Simulation summary

Formula; Symmetry; System; lab value; Functional; Remark; Volume [Å³/atom]
gamma-TiH; P42/mmc; -1.2% biaxial strain in the (001) plane; -; PBEsol; -; 9.5
O3 Pb1 Sr1; Imma, no. 74; -; O3 Pb1 Sr1 (Pnma): volume = 14.54 Å³/atom (diffraction); PBE; -; 15.5
C3 Si5; Cm, no. 8; -; -; GFN1-xTB (tight binding); -; 13.6
PtCu; Cmmm; at 12 GPa; -; LAK; -; 13.6
Co3 Ni1 Si8; Cmmm, no. 65; biaxially strained by +0.5% in the (001) plane; -; GFN1-xTB (tight binding); -; 13.9
YGa2AlAs4; Pm; -; -; MACE-MPA-0 (machine-learned potential); -; 26.1
α-MnS; -; external pressure of 12 GPa; MnS (Fm-3m) at ambient pressure: volume = 17.82 Å³/atom (diffraction); SevenNet-l3i5 (machine-learned potential); not the ground state; 12.9
Ge1 Hf1 Rh1; P-62m, no. 189; biaxially strained by -1.5% in the (10-10) plane; -; PBEsol; -; 15.8
In3 N7 Sc4; R-3m, no. 166; biaxially strained by +2% in the (0001) plane; -; PBE; -; 12.5
Br2 Mo1 P2 W1; P-6m2, no. 187; external pressure of 1 GPa; -; PBE+D3(BJ); -; 17.7
S2 Zr1; P42/nmc, no. 137; -; -; PET-OMAD-S (machine-learned potential); -; 20.1
NaMnO2; P-1; -1% biaxial strain in the (001) plane; unstrained NaMnO2 (C2/m): volume = 10.70 Å³/atom (diffraction); MACE-MPA-0+D3(BJ) (machine-learned potential); -; 11.0
Mg1 O2 Zn1; P3m1, no. 156; -; -; PBE; -; 12.3
Cr3 Si4 V1; R3, no. 146; biaxially strained by +0.8% in the (0001) plane; -; PW91; -; 12.6
GaPb3; P63/mmc; +1% biaxial strain in the (0001) plane; -; MACE-MPA-0 (machine-learned potential); -; 29.3
Ga1 In1 Te2; P3m1, no. 156; -; -; PET-OMAD-S+D3(BJ) (machine-learned potential); -; 30.3
Li2MnF6; P42/mnm; -1.6% biaxial strain in the (001) plane; unstrained Li2MnF6 (P-3m1): volume = 10.44 Å³/atom (diffraction); PBEsol; -; 10.0
Na3 S3 Sb1; R3c, no. 161; -; -; PET-OMat-S+D3(BJ) (machine-learned potential); -; 21.7
SiGe2C; P-4m2; -; -; PBE; -; 17.0
Ag1 Au1 Cd2; Fm-3m, no. 225; -; volume = 18.35 Å³/atom (diffraction); SCAN; -; 18.4
Pt3 S1 Se7 Ti1; Pm, no. 6; -; -; PBE+D3(BJ); doubtful: it relaxed to a cell whose proportions differ from the given one's by over 8%; 20.1
Cu; -; -; volume = 11.58 Å³/atom (diffraction); EAM (force field); -; 11.8
Al3 O6 Sc1; R3, no. 146; under uniaxial strain of +3.6% in the [0001] direction; -; PBEsol; -; 9.4
ScHO2; Cmc21; at 2 GPa; -; CHGNet 0.3.0+D3(BJ) (machine-learned potential); -; 10.2
Cu1 La1 Mn4; Amm2, no. 38; -; -; PBE; -; 16.9
Ni1 Pt2 Si4 Ti1; Pm, no. 6; -; -; PBE; -; 14.8
Mg1 N2 Sn1; R3m, no. 160; -; -; PBE+D3(BJ); -; 14.1
Ga2 Ge1 Te4; I-4m2, no. 119; -; -; PET-MAD-S 1.6 (machine-learned potential); -; 27.8
Al3P2Sb; P3m1; -; -; PET-OMAD-S (machine-learned potential); -; 23.0
Mg6GaSb; Pmm2; -; -; PBEsol; -; 21.6
P1 Ta1; I41md, no. 109; under uniaxial strain of -1.5% in the [100] direction; -; PET-OMAD-S (machine-learned potential); -; 15.4
Mo4 W3; R3m, no. 160; under uniaxial strain of +0.75% in the [0001] direction; -; PBEsol; -; 15.5